Calculated properties

According to PBE+D3(BJ), La3ScGa2Te9 in P31m has an energy of formation of -0.9 eV/atom. According to WC, Li3Ag in Fm-3m has a density of states within about 0.4 eV of the Fermi level of 0.366 states/eV per atom. According to revPBE, the (001) face of C49 TiSi₂ in Cmcm (3.6 Å thick film) has a density of states within about 0.2 eV of the Fermi level of 0.701 states/eV per atom. At the MEAM (force field) level, Fe₃Mn in R3̄m shows a volume of 12 Å³/atom. At the LDA level, aluminum-site germanium (Ge_Al) in AlN in F4̄3m (1-in-27 replacement) (remark: doubtful: it includes the strain energy of another functional's geometry) shows a substitution energy of 3.9 eV. At the GGA-PBEsol level, the (0001) face of Fe₄Mn₃ in R3̄m (11.2 Å thick film) (remark: doubtful) shows a density of states within about 0.2 eV of the Fermi level of 1.131 states/eV per atom, a spin polarisation near the Fermi level of 23.66 % and a largest spin moment on one atom of 2.609 μB. At the LDA level, cubic TiBaO₃ in Pm3̄m (remark: doubtful) shows a density of 6.301 g/cm³. Experiment gives it a density of 6.02 g/cm³ (cubic). According to r²SCAN, the (010) surface of MgZnO2 in Cmmm (11.7 Å film) has a calculated band gap of 0.0 eV. In experiments on MgZnO2 (alloy, P63mc), the band gap is 4.5 eV (film).